| Compound | Symmetry | System | Functional | Volume per atom [Å³/atom] | measured |
|---|---|---|---|---|---|
| rhombohedral BaTiO3 | R3m | - | PBEsol | 13 | volume 12.83 Å³/atom (diffraction) |
| HfTiO4 | P-4m2 | at 12 GPa | LDA | 9 | - |
| bcc In | - | - | LDA | 25 | In (I4/mmm): volume 25.49 Å³/atom (diffraction) |
| C3 Ge3 Pb1 Si5 | No. 156 | uniaxial [1-100] strain of +0.75% | MACE-MPA-0 (machine-learned potential) | 17 | - |